## alpha-iron, -2.4% uniaxial strain along [111]
EAM (force field) results
volume: 11.5 Å³ per atom
lab value: unstrained Fe (Im-3m): volume 11.78 Å³/atom (diffraction)

## C₁₂H₁₄Cl₄N₄O₂Pt (P-1), at 4.5 GPa
r2SCAN+D3(BJ) results
volume: 9.3 Å³ per atom
lab value: C12H14Cl4N4O2Pt (P-1) at ambient pressure: volume 11.39 Å³/atom (173 K, diffraction)

## Na₄SeO₅ (I4)
MACE-MPA-0 (machine-learned potential) results
volume: 13.3 Å³ per atom

## Al2SbAsS6Se2 (P1)
TPSSh results
theoretical smallest direct gap: 2.512 eV

## SrPd₂Sn₂ (P4/nmm)
DFT (PBEsol) results
formation energy: -0.75 eV per atom

## NbVF₆ (Fm-3m)
DFT (PBEsol) results
remark: not the ground state
density of states within about 0.2 eV of the Fermi level: 0.787 states/eV per atom
spin polarisation near the Fermi level: -76.28 %
largest spin moment on one atom: 1.897 μB

## AuCd₄ (I4/m)
DFT-LDA results
remark: without LO-TO splitting
highest zone-center phonon: 149 cm⁻¹

## nickel tungstate (P2/c)
mBJ results
magnetic moment: 0.33 μB per atom

## C₁₀H₁₆N₂O₈Pd (P1), at 1.5 GPa
r2SCAN+rVV10 results
volume: 7.8 Å³ per atom
lab value: C10H16N2O8Pd (P1) at ambient pressure: volume 8.65 Å³/atom (200 K, diffraction)

## C32H16B2Co2O8 (P-1), +2.4% uniaxial strain along [100]
DSH results
theoretical band gap: 4.33 eV

## AgAuCdO₂ (C2/c)
DFT-LDA results
remark: doubtful: the gap is so narrow that the bands may be crossed or inverted
theoretical smallest direct gap: 0.032 eV

## Rb₂TeCl₄I₂ (I4/m)
DFT (PBEsol) results
lowest optical phonon at the zone centre (negative if imaginary): 29.46 cm⁻¹
mean electronic relative permittivity: 3.940
long-wavelength refractive index (mean over directions): 1.985
birefringence (extraordinary less ordinary index): 0.296

## Sc₂FeSn₄Ge₂ (I4/mmm)
MACE-MPA-0 (machine-learned potential) results
volume: 21.7 Å³ per atom

## TiHf2TaO8 (C222)
DFT (PBEsol) results
remark: not the ground state
magnetic moment: 0.05 μB per atom

## WTa₅Al₂ (P-4m2)
HSEsol results
theoretical band gap: 0.00 eV

## PtCo₂NiGe₄ (Pm)
WC results
density of states within about 0.2 eV of the Fermi level: 0.325 states/eV per atom

## MgZrSe₂ (P6₃/mmc)
SOGGA11 results
shear modulus (Hill average): 49.58 GPa
Young's modulus (Hill average): 125.0 GPa
elastic constant C11: 138.4 GPa
elastic constant C12: 48.67 GPa
elastic constant C13: 63.54 GPa

## α-PbO2 (Pbcn), at 2 GPa
r2SCAN meta-GGA results
lattice constant a: 5.052 Å
lattice constant b: 5.901 Å
lattice constant c: 5.456 Å
density: 9.768 g/cm³
mean distance to the nearest neighbour: 2.129 Å
shortest distance from O to its first shell of neighbours: 2.129 Å
lab value: PbO2 (Pbcn): a = 4.947, b = 5.951, c = 5.497 Å (diffraction, on the paper's own axes); PbO2 (α, columbite, Pbcn) at ambient pressure: density 9.8 g/cm³ (X-ray density)

## In₂AlAs₃ (Cm)
DFT-LDA results
theoretical smallest direct gap: 0.171 eV

## carbon dioxide (C2/c)
rVV10 results
volume: 15.2 Å³ per atom
lab value: CO2 (Pa-3): volume 14.82 Å³/atom (150 K, diffraction)

## Co₂CuAl (P4/mmm)
RPA@PBEsol results
remark: doubtful: it includes the strain energy of another functional's geometry
formation energy: -0.09 eV per atom

## Bi₃SbSe₂Te₄ (Pm), -1% biaxial strain in the (010) plane
TM results
theoretical smallest direct gap: 0.231 eV

## MoOBr2 (C2/m), +1.2% biaxial strain in the (100) plane
r2SCAN+rVV10 results
volume: 21.7 Å³ per atom

## Co₃NP (Cmcm)
MACE-MPA-0 (machine-learned potential) results
formation energy: -0.13 eV per atom

## Mn2Ir3Ge (P-3m1), at 6 GPa
DFT (PBEsol) results
volume: 13.4 Å³ per atom

## Li₅Ge (R32)
r2SCAN meta-GGA results
theoretical band gap: 0.00 eV

## beta-MoSi2 (P6222)
DFT (PBEsol) results
volume: 13.2 Å³ per atom
lab value: MoSi2 (I4/mmm): volume 13.42 Å³/atom (diffraction)

## MnNi6In (P4/mmm)
MS2 results
remark: doubtful
formation energy: -0.11 eV per atom

## Ga₄AlP₃Sb₂ (Imm2)
DFT (PBEsol) results
hole mass (harmonic mean over directions): 0.144 m_e

## CaY₃Al₈ (R3m), -1% biaxial strain in the (0001) plane
MACE-MPA-0 (machine-learned potential) results
volume: 20.2 Å³ per atom

## Pb₄CaO₅ (I4/m)
MACE-MPA-0 (machine-learned potential) results
lowest optical phonon at the zone centre (negative if imaginary): 31.32 cm⁻¹

## hexagonal diamond Si (P63/mmc)
DFT-LDA results
energy relative to the P43212 structure: -115.5 meV/atom